Compound	Symmetry	System	Theory	Remark	E_f [eV per atom]	experiment
NaSbTe2	P4/mmm	-	DFT (PBE)	-	-0.35	-
Ca3Mg3N4	P2/m	-	DFT (PBEsol)	doubtful: it includes the strain energy of another functional's geometry	-0.77	-
ScAlBN₃	P3m1, no. 156	-	DFT (r2SCAN)	-	-1.08	-
SnO₂	P3₂21, no. 154	-	DFT-LDA	doubtful: it includes the strain energy of another functional's geometry	-1.49	SnO2 (tetragonal, P42/mnm): formation enthalpy = -577.6 kJ/mol (298.15 K)
CsFeS2O8	P-3m1	-	PBE+U	-	-1.99	-
Fe2Co3PtNi2	Pmmm	-	rVV10	doubtful: it includes the strain energy of another functional's geometry	-0.04	-
Ca₂MoFeSi₂	P-4m2, no. 115	-	DFT (PBE)	doubtful: it includes the strain energy of another functional's geometry	-0.34	-
pyrargyrite (Ag₃SbS₃)	-	-	DFT (PBEsol)	-	-0.13	formation enthalpy = -141 kJ/mol, or -0.209 eV per atom (at 298 K, by electromotive force measurements)
PbGe₄S₅	I4/mmm, no. 139	-	DFT-LDA	-	-0.36	-
MgHg3O4	Pm	-	DFT-LDA	doubtful: it includes the strain energy of another functional's geometry	-1.02	-
PbSiSb₂	R3m, no. 160	-	DFT-LDA	-	0.26	-
ordered Sc₀.₅In₀.₅N	P4/mmm, no. 123	-	DFT (r2SCAN)	-	-1.00	-
VSSe	-	two-dimensional (2D) nanosheet	DFT (PBE)	-	-0.79	-
Eu₄Co₃Ga₁₆	P4/mmm, no. 123	-	PBE+U	-	-0.36	-
TaNb₃As₂Bi₂	Pmm2, no. 25	-	PET-OMat-S (machine-learned potential)	-	-0.05	-
δ-TaN	Fm-3m	-	DFT (r2SCAN)	doubtful: it includes the strain energy of another functional's geometry	-0.94	TaN (phase not stated): formation enthalpy = -58.2 kcal/mol (298 K)
Rb₄HCl₃	Imma, no. 74	-	DFT (PBEsol)	-	-1.53	-
Ta₃Si	P4₂/n, no. 86	-	BLYP	doubtful: it includes the strain energy of another functional's geometry	-0.27	formation enthalpy = -36.9 kcal/mol (298 K)
AlB₂P₃	Cmcm, no. 63	-	MACE-MPA-0 (machine-learned potential)	doubtful: it includes the strain energy of another functional's geometry	0.10	-
LaCoMnSi₂	I-4m2, no. 119	-	DFT (PBEsol)	-	-0.67	-
TaAl	Cmmm, no. 65	-	DFT (r2SCAN)	-	-0.28	TaAl (phase not stated): formation enthalpy = -19.2 kcal/mol (298 K)
GaAl₂B₂N₅	R3m, no. 160	-	DFT-LDA	doubtful: it includes the strain energy of another functional's geometry	-1.17	-
TiNbCAs	R3m, no. 160	-	DFT (PBEsol)	-	-0.77	-
Co₄Rh₃Al₇	P3m1, no. 156	-	SevenNet-l3i5 (machine-learned potential)	-	-0.20	-